Calculated properties

Q: What does r2SCAN+rVV10 give for GaMoSbSe₅ (#143)?
A: The atomic volume is 24.4 Å3/atom.

Task: estimate the r2SCAN meta-GGA result for Lu₂ZrO₅ (#2).
Answer: atomic volume 13.0 Å3/atom

Q: What does r2SCAN meta-GGA give for ruthenium(IV) oxide (#11)?
A: The atomic volume is 11.8 Å3/atom.
In the lab, RuO2 (P42/mnm) shows a volume of 10.45 Å³/atom (diffraction).

Q: What does r2SCAN meta-GGA give for Ta₂Mn₃Cu (#194)?
A: The magnetic moment per atom is 0.00 μB per atom.